{"formula": "(010)-oriented InTiF5 surface", "sg": "Imm2", "case": "8.9 Å film", "xc": "HSE", "theoretical band gap [eV]": 2.64}
{"formula": "MnFeCo2", "sg": "P4/mmm", "xc": "GGA-PBEsol", "energy of formation [eV/atom]": -0.01}
{"formula": "MnCo2Ge", "sg": "Fm-3m", "case": "Sb-on-Mn substitution (Sb_Mn), 1 in 8", "xc": "BEEF-vdW", "density of states within about 0.4 eV of the Fermi level [states/eV per atom]": 0.355, "spin polarisation near the Fermi level [%]": 60.98, "net spin moment of the cell [μB]": 38.01, "largest spin moment on one atom [μB]": 3.165}
{"formula": "Y2RhSi3", "sg": "P6_3/mmc", "xc": "optB88-vdW", "remark": "doubtful: it includes the strain energy of another functional's geometry", "energy of formation [eV/atom]": -0.92}
{"formula": "(10-10)-oriented RuCoCu surface", "sg": "P-3m1", "case": "4.5 Å film", "xc": "HSE12", "largest spin moment on one atom [μB]": 2.330}
{"formula": "Ga6AlAs7", "sg": "I-4m2", "case": "P substituting for As (site 4 of 4), 1 in 14", "xc": "GGA-PBEsol", "substitution energy [eV]": -0.20}
{"formula": "Mn2Ge", "sg": "I4/mmm", "case": "(001) surface, 12.3 Å film", "xc": "DFT-LDA", "remark": "doubtful", "density of states within about 0.2 eV of the Fermi level [states/eV per atom]": 1.004, "spin polarisation near the Fermi level [%]": -41.38}
{"formula": "4H-SnS2", "sg": "P63mc", "case": "Si substituting for Sn, 1 in 8", "expt.": "undoped SnS2 (4-layer polytype, P63mc): band gap = 2.22 eV (optical absorption)", "xc": "HSE", "theoretical widest gap near the Fermi level [eV]": 1.940, "theoretical gap between filled and empty levels [eV]": 1.940}
{"formula": "Hf4RhPd", "sg": "Cmmm", "xc": "PET-OMat-S (machine-learned potential)", "bulk modulus [GPa]": 142}
{"formula": "Hf2ZrS4Se2", "case": "two-dimensional structure", "xc": "r2SCAN+rVV10", "ionization energy [eV]": 6.46}
{"formula": "MoWO4F4", "sg": "C2/m", "xc": "r2SCAN+rVV10", "mean distance from W to its 6 nearest neighbours [Å]": 1.930, "mean distance from Mo to its 6 nearest neighbours [Å]": 1.917}
{"formula": "Ba2MgS2I2", "sg": "I4/mmm", "xc": "DFT-LDA", "volume [Å³/atom]": 29.7}
{"formula": "NiSe2", "sg": "P-3m1", "case": "sheet, 1 layer", "xc": "TASK", "electron affinity [eV]": 4.77}
{"formula": "(100)-oriented Ba2HgSbBi surface", "sg": "Cmc2_1", "case": "4.9 Å film", "xc": "r²SCAN", "ionization energy [eV]": 2.74}
{"formula": "BiSeBr", "case": "sheet", "xc": "GGA-PBEsol", "remark": "doubtful", "ionization energy [eV]": 6.46}
{"formula": "(100)-oriented Cs2GeCl5Br surface", "sg": "I4mm", "case": "7.3 Å film", "xc": "GGA-PBEsol", "ionization energy [eV]": 6.74}